Calculated properties

Task: estimate the DFT (r2SCAN) result for a 2D slab of Mo2SSe3 (biaxial in-plane strain ε = -1.5%).
Answer: direction-averaged hole mass mh (harmonic mean) 0.631 m₀, strain energy per atom 7.217 meV/atom and avg. in-plane σ2D (tension > 0) -2.419 N/m

Q: What does DFT-PBE give for LaYSc2O6 (space group R32) (under 2 GPa pressure)?
A: The lattice parameter a is 5.708 Å, the lattice parameter c is 13.76 Å, the D_calc is 5.308 g/cm^3, the mean nearest-neighbor separation is 2.124 Å, the minimum distance from Sc to its nearest neighbors is 2.077 Å and the distance from scandium to the furthest atom in its first coordination sphere is 2.106 Å.

Experiment gives Fe0.6Ni0.4 (alloy, Fm-3m) an ordered moment of 2.44 μB (polycrystal, for Fe, 298 K, disordered, neutron scattering).
Task: estimate the DFT-PBE result for Fe3Ni2 (space group P4/mmm).
Answer: largest local spin magnetic moment μ_spin 2.636 μ_B

Experimentally, GeO2 (P3221) has a band gap of 6.6 eV (hexagonal, quartz type).
Task: estimate the HSE06@PBE result for alpha-quartz germania.
Answer: calculated bandgap 5.0 eV

Q: What does DFT-PBEsol give for Ti4CN3 (space group C2/m) (+1.6% uniaxial strain along [100])?
A: The lattice parameter a is 10.08 Å, the cell parameter along the b axis is 2.975 Å, the lattice parameter c is 5.160 Å, the D_calc is 5.354 g/cm^3, the mean nearest-neighbor separation is 2.109 Å and the minimum distance from C to its nearest neighbors is 2.101 Å.

Experiment gives Mg3Hg (phase not stated) a formation enthalpy of -84.5 kJ/mol (298 K, Knudsen effusion mass spectrometry).
Q: What does PET-MAD-S 1.6 (machine-learned potential) give for Mg3Hg (space group P6_3/mmc)?
A: The E_f is -0.1 eV/atom.

Q: What does PET-OMAD-S (machine-learned potential) give for orthorhombic copper(II) selenide (+0.8% (001) biaxial strain)?
A: The strain energy per atom is 1.402 meV/atom and the average in-plane stress (tensile positive) is 1.452 GPa.

Task: estimate the DFT (r2SCAN) result for La2Mn2SiO7 (space group P2_12_12).
Answer: net magnetization 0.0 Bohr magnetons per atom

Task: estimate the PBE+U result for Eu2Cu2RuP4 (space group Ibam).
Answer: largest local spin magnetic moment μ_spin 6.700 μ_B

Task: estimate the LAK result for YGaO3 (space group R-3c).
Answer: conduction-band effective mass 0.52 m₀

In experiments on unstrained HgTe (F-43m), the volume is 33.70 Å³/atom (diffraction).
Q: What does DFT-PBEsol give for cinnabar mercury telluride (-2% (0001) biaxial strain)?
A: The volume per atom is 28 Å³ per atom.

Task: estimate the DFT-PBE result for InGa2AlO6 (space group R3).
Answer: conduction-band effective mass 0.23 m₀